{"compound": "CsGaOSe", "space_group": "Pmm2", "system": "P = 0.5 GPa", "method": "LDA", "V/N [Å³/atom]": 24.2}
{"compound": "CrTiMoN3 (chromium titanium molybdenum nitride)", "space_group": "P3m1", "method": "r²SCAN", "remark": "doubtful: it includes the strain energy of another functional's geometry", "E_f [eV per atom]": -1.01}
{"compound": "Ni2PI", "space_group": "R-3m", "method": "PBE", "V/N [Å³/atom]": 16.6}
{"compound": "ScTl3C3 (scandium thallium carbide)", "space_group": "P63/mmc", "method": "r²SCAN", "density of electronic states g(E) within roughly 0.4 eV on either side of the Fermi level [states/eV per atom]": 0.179}
{"compound": "TaNb2C3 (tantalum niobium carbide)", "space_group": "P-6m2", "system": "+1.2% isotropic strain within the (0001) plane", "method": "PBE", "density of electronic states g(E) within roughly 0.4 eV on either side of the Fermi level [states/eV per atom]": 0.432}
{"compound": "GeBiSb3Te7", "space_group": "P3m1", "method": "PBE", "remark": "doubtful: it includes the strain energy of another functional's geometry", "E_f [eV per atom]": -0.15}
{"compound": "Ba2LaAu3O7 (barium lanthanum gold oxide)", "space_group": "Pmmm", "method": "PBEsol", "E_f [eV per atom]": -1.59}
{"compound": "Pd4SiGe", "space_group": "P-6m2", "method": "PBEsol", "unit-cell parameter a [Å]": 4.207, "lattice parameter c [Å]": 5.575, "density [g/cm3]": 10.23, "⟨d_NN⟩ [Å]": 2.536}
{"compound": "Rb2PtF6", "space_group": "P-3m1", "method": "HSE06", "calculated bandgap [eV]": 4.80}
{"compound": "Cs2PdF6", "space_group": "Fm-3m", "system": "+2% uniaxial strain along [111]", "method": "r²SCAN", "σ (uniaxial, tension positive) [GPa]": 0.393}
{"compound": "C2Si", "space_group": "P3m1", "system": "-2.4% isotropic strain within the (0001) plane", "method": "CHGNet 0.3.0 (machine-learned potential)", "V/N [Å³/atom]": 8.4}
{"compound": "Cu2NBr", "space_group": "P-4m2", "method": "SevenNet-l3i5 (machine-learned potential)", "Voigt–Reuss–Hill shear modulus [GPa]": 7.75, "aggregate Young's modulus Y (VRH) [GPa]": 22.59, "elastic constant C11 [GPa]": 102.6, "elastic constant C12 [GPa]": 70.52, "elastic constant C13 [GPa]": 76.00, "elastic constant C33 [GPa]": 144.7}
{"compound": "YScGaN3 (yttrium scandium gallium nitride)", "space_group": "P3m1", "system": "-1% uniaxial deformation along [11-20]", "method": "PBEsol", "V/N [Å³/atom]": 11.6}
{"compound": "Li-Ag compound Li2Ag", "space_group": "P6/mmm", "method": "PBEsol", "elastic constant C13 [GPa]": 18.67, "elastic constant C33 [GPa]": 114.0, "elastic constant C44 [GPa]": 9.42, "ν (Hill average)": 0.323, "longitudinal wave velocity of the polycrystalline aggregate [km s⁻¹]": 3.647, "polycrystalline shear wave velocity [km s⁻¹]": 1.864}
{"compound": "Cu4In3AlO8", "space_group": "P2/m", "system": "+1% uniaxial strain along [001]", "method": "PBEsol", "V/N [Å³/atom]": 12.7}
{"compound": "TaWMoN3", "space_group": "P-6", "method": "PBE", "density of electronic states g(E) within roughly 0.2 eV on either side of the Fermi level [states/eV per atom]": 0.581}
{"compound": "WGeSi", "space_group": "C2/m", "method": "PBEsol", "E_f [eV per atom]": -0.23}
{"compound": "K2PdCl4 (potassium palladium chloride)", "space_group": "P4/mmm", "method": "PBEsol", "V/N [Å³/atom]": 28.6, "measured": "volume = 28.77 Å³/atom (diffraction)"}
{"compound": "NbWS2Se2", "space_group": "P-6m2", "system": "-1% isotropic strain within the (0001) plane", "method": "PBE+D3(BJ)", "V/N [Å³/atom]": 18.8}
{"compound": "WSSe", "space_group": "P-3m1", "system": "+2.4% uniaxial strain along [1-100]", "method": "GFN1-xTB (tight binding)", "V/N [Å³/atom]": 18.3}
{"compound": "inverse perovskite La3InN", "system": "P = 1 GPa", "method": "PBE", "remark": "without LO-TO splitting", "highest Γ-point phonon frequency [cm-1]": 301}
{"compound": "1T-NbSe2", "method": "rev-vdW-DF2", "V/N [Å³/atom]": 22.0, "measured": "NbSe2 (P-6m2): volume = 21.56 Å³/atom (diffraction)"}
{"compound": "GaAlN2 (gallium aluminum nitride)", "space_group": "P3m1", "system": "+1.5% isotropic strain within the (11-20) plane", "method": "PBE", "V/N [Å³/atom]": 11.4}
{"compound": "Ag2In2IClBr2", "space_group": "P4mm", "method": "r²SCAN", "calculated bandgap [eV]": 1.42}
{"compound": "In3Ga2AlN6 (indium gallium aluminum nitride)", "space_group": "P3m1", "method": "PBE", "electron band mass [mₑ]": 0.09}
{"compound": "In2GaAlO6", "space_group": "R3", "method": "PBEsol", "electron band mass [mₑ]": 0.22}
{"compound": "KMnInF6 (potassium manganese indium fluoride)", "space_group": "Imma", "method": "r²SCAN", "magnetic moment per atom [μB per atom]": 0.00}
{"compound": "GeSi3", "space_group": "P3m1", "system": "-1.5% isotropic strain within the (0001) plane", "method": "r²SCAN", "hole effective mass m_h* harmonically averaged over directions [mₑ]": 0.223, "strain energy per atom [meV per atom]": 6.947, "average in-plane stress (tensile positive) [GPa]": -3.639}
{"compound": "Al4B3P7", "space_group": "Cm", "system": "-0.5% isotropic strain within the (001) plane", "method": "PBE+D3", "remark": "doubtful", "electron band mass [mₑ]": 0.41}
{"compound": "TiSnS2Se2", "space_group": "P2/m", "method": "r²SCAN+rVV10", "density of electronic states g(E) within roughly 0.2 eV on either side of the Fermi level [states/eV per atom]": 0.216}
{"compound": "Pt2S2SeTe", "space_group": "C2/m", "system": "+0.5% uniaxial strain along [010]", "method": "r²SCAN+D3(BJ)", "V/N [Å³/atom]": 21.7}
{"compound": "Zr2CN", "space_group": "Pmmn", "method": "PBEsol", "density of electronic states g(E) within roughly 0.4 eV on either side of the Fermi level [states/eV per atom]": 0.362, "energy relative to the Pm ordering [meV per atom]": -2.809}